DFT results

Formula; Space group; System; experiment; Method; Volume per atom [Å3/atom]
In₃BAs₄; Pmm2; -; -; PBEsol+D3(BJ); 23
tin(IV) oxide; Pbca; +0.5% biaxial strain in the (001) plane; unstrained SnO2 (P42/mnm): volume 11.91 Å³/atom (diffraction); optPBE-vdW; 12
HfMoS2Te2; P-6m2; -; -; vdW-DF2; 27
NiAs-type NbS; P63/mmc; -; volume 15.42 Å³/atom (diffraction); HISS; 15
tantalum cobalt silicide Ta₄CoSi; I422; -; -; r2SCAN; 16
Ca-La-Ir compound CaLa₂Ir; R3m; at 4 GPa; -; PBEsol; 31
Ti-Pt compound Ti₃Pt; Pm3̄n; +2% biaxial strain in the (111) plane; unstrained Ti3Pt (Pm-3n): volume 15.91 Å³/atom (diffraction); MEAM (force field); 17
scandium zinc rhodium oxide ScZnRhO₄; Imma; -; -; r2SCAN; 11
ordered Mg₀.₅Cd₀.₂₅Zn₀.₂₅S; Amm2; -; -; MACE-MPA-0 (machine-learned potential); 23
Ca-Y compound CaY₃; P6̄m2; -; -; WC; 33
Sr₂TiGeO₆; Fm3̄m; -; -; rigid-ion Morse (force field); 12
Rh-Pt-Zn compound RhPt₂Zn; I4̄m2; -; -; PET-OMat-S (machine-learned potential); 15
cadmium(II) selenide; Cmc2₁; -; CdSe (P63mc): volume 28.05 Å³/atom (diffraction); PET-OMAD-S (machine-learned potential); 28
Hf5ZrRh4Cu2; I4/mmm; -; -; r²SCAN+rVV10; 17
ordered Sc₀.₁₂₅In₀.₇₅Ga₀.₁₂₅N; P3m1; -; -; PET-OMAD-S (machine-learned potential); 15
Li2MgZnH6; R3; at 6 GPa; -; N12; 8